First-principles data

According to PET-OMat-S (machine-learned potential), rhombohedral GaN2Sc (R-3m, #166) (under biaxial strain of -0.5% in the (10-10) plane) has an average volume per atom of 10.6 Å^3/atom.
At the PET-OMat-S (machine-learned potential) level, AgNiCu2Al4 (Pmmm) (+1.5% biaxial strain in the (001) plane) shows an average volume per atom of 13.8 Å^3/atom.
At the SevenNet-0 (machine-learned potential) level, PbCo2ZrO6 (P4/mmm) shows an average volume per atom of 10.8 Å^3/atom.
According to rigid-ion Morse (force field), rhombohedral Ge2MgO6Zn (R3, #146) (+0.8% uniaxial strain parallel to [0001]) has an average volume per atom of 9.9 Å^3/atom.
According to revPBE, half-Heusler BiPtY has an average volume per atom of 25.9 Å^3/atom.
At the r²SCAN level, cubic Se (Pm-3m, #221) (remark: doubtful: it includes the strain energy of another functional's geometry) shows an energy relative to the P3221 phase of 252.6 meV per atom.
At the MACE-MPA-0 (machine-learned potential) level, InGa2P3 (C2221) shows a ΔHf of -0.35 eV atom⁻¹.
According to GFN1-xTB (tight binding), orthorhombic AsB (Fmm2, #42) has an average volume per atom of 17.6 Å^3/atom. In experiments on AsB (F-43m), the volume is 13.63 Å³/atom (diffraction).
According to SevenNet-l3i5 (machine-learned potential), trigonal Cd2F6Sr (P-3m1, #164) has a ΔHf of -2.81 eV atom⁻¹.
According to PET-MAD-S 1.6 (machine-learned potential), L10 PdZn (P4/mmm) (+0.8% uniaxial strain along [001]) has a lowest ω_opt(Γ) (< 0 if imaginary) of 176.8 cm⁻¹.
According to GGA-PBE, vacancy-ordered double perovskite Cl6Cs2Pb has a D_calc of 3.584 g/cc, an average nearest-neighbour interatomic distance of 2.853 Å, an a-axis lattice constant of 10.83 Å and a ⟨d⟩ from the Pb site to its 6 NNs of 2.574 Å. When it is measured, a = 10.44 Å (K2PtCl6 type (J1_1)).
At the SevenNet-l3i5 (machine-learned potential) level, cubic AlLu2O6Ti (Fm-3m, #225) shows a ΔHf of -2.97 eV atom⁻¹.
At the AM05 level, orthorhombic K2O2Sn (Immm, #71) (remark: without LO-TO splitting) shows a top zone-centre optical mode of 333 cm⁻¹.
According to PET-OMat-S (machine-learned potential), monoclinic Al2Au2KSc (Cm, #8) has a polycrystalline shear modulus in the Voigt-Reuss-Hill approximation of 17.72 GPa and a Hill-averaged Young's modulus of 47.00 GPa.
At the GGA-PBEsol level, cubic Be2Ge (Fm-3m, #225) (under biaxial strain of +2.25% in the (110) plane) shows a calculated bandgap energy of 0.00 eV.
According to GGA-PBEsol, monoclinic InLaN6Sc4 (C2/m, #12) has an average volume per atom of 12.6 Å^3/atom.
At the GW (G₀W₀@PBE) level, cubic Ca2FeH6 (Fm-3m, #225) shows a calculated smallest direct gap of 2.686 eV.
At the DFT-LDA level, rhombohedral Ni3Se2 (R32, #155) (ε_biax = -1.5% in the (0001) plane, all other strains zero) shows a D(E) averaged from about 0.2 eV below to about 0.2 eV above EF of 0.398 states/eV per atom, an energy relative to the unstrained structure of 6.902 meV per atom and a mean in-plane stress σ∥ (positive = tensile) of -5.632 GPa.
According to GGA-PBE, tetragonal Hf2O8SiSn (I-4m2, #119) (ε_biax = +3% in the (001) plane, all other strains zero) has an electron effective mass of 0.53 m₀.
According to GGA-PBEsol, wurtzite AlP (P63mc) has an a-axis lattice constant of 3.862 Å, a c of 6.339 Å, a D_calc of 2.351 g/cc, an average nearest-neighbour interatomic distance of 2.367 Å and a minimum pair distance r_min around Al sites of 2.367 Å. In experiments on AlP (cubic, F-43m), the density is 2.4 g/cm³ (300 K).
According to GGA-PBEsol, trigonal Cd3S2Se (P3m1, #156) (remark: doubtful) has a total (electronic + ionic) dielectric constant of 10.8.
According to LDA (VWN), TaW (R-3m) has a D(E) averaged from about 0.2 eV below to about 0.2 eV above EF of 1.148 states/eV per atom and an avg. Fermi velocity vF of 4.945 10⁵ m/s.
According to GGA-PBEsol, cubic C4Hf3W (Pm-3m, #221) has a calculated bandgap energy of 0.00 eV.
At the LAK level, Ni3Al (Fm-3m) (on the lattice of Ni3Sn) shows a net spin moment of 0.28 μ_B/atom. As measured, unstrained Ni3Al (Pm-3m) has a saturation moment per atom of 0.0563 μB (magnetization measurement).
At the GGA-PBEsol level, monoclinic MoO4W (P2/c, #13) shows an average volume per atom of 10.8 Å^3/atom.
According to GFN1-xTB (tight binding), monoclinic Al5GaNP5 (Cm, #8) (remark: without LO-TO splitting) has a top zone-centre optical mode of 428 cm⁻¹.
At the GGA-PBEsol level, Al3As2Sb (Imm2) (+1.6% uniaxial strain along [100]) shows an average volume per atom of 25.1 Å^3/atom.
According to PET-MAD-S 1.6 (machine-learned potential), InGaAl2P4 (Pm) (-1.5% uniaxial strain along [010]) has an average volume per atom of 21.5 Å^3/atom.
According to r²SCAN, cubic Cs2I6Zr (Fm-3m, #225) (remark: doubtful) has an electron effective mass of 1.26 m₀.
According to rigid-ion Morse (force field), orthorhombic GeO8Si3 (Cmmm, #65) has a lowest ω_opt(Γ) (< 0 if imaginary) of 191.8 cm⁻¹.
At the rigid-ion Morse (force field) level, tetragonal O3SrZr (P4/mbm, #127) shows a Debye temperature from elastic wave velocities of 588.5 K.
At the GGA-PBEsol level, lautite (AsCuS) (under biaxial strain of +0.75% in the (001) plane) shows a D(E) averaged from about 0.4 eV below to about 0.4 eV above EF of 0.111 states/eV per atom, an energy relative to the unstrained structure of 0.546 meV per atom and a mean in-plane stress σ∥ (positive = tensile) of 0.677 GPa.